DFT results

Crystal, Space group, Case, Method, Remark, Result, experiment
yttrium vanadium oxide (YVO₄), I4₁/amd, "Cd on the vanadium site (Cd_V), 1 of 6 replaced", DD-r2SCANH, doubtful, theoretical widest gap near the Fermi level 2.720 eV, "YVO4 (I41/amd): optical gap 3.78 eV (at an unstated temperature, by optical absorption, on a single crystal)"
indium gallium aluminum phosphide (InGa₄Al₂P₇), R3m, "neutral Ga on the P site (Ga_P) (site 4 of 7), 42 atoms per supercell", HSE06, "doubtful: the moment doesn't fit the electron count, so bands are partly filled on this k-mesh", theoretical widest gap near the Fermi level 0.913 eV; theoretical gap between filled and empty levels 0.000 eV; net spin moment of the cell 1 μB; largest spin moment on one atom 0.153 μB, -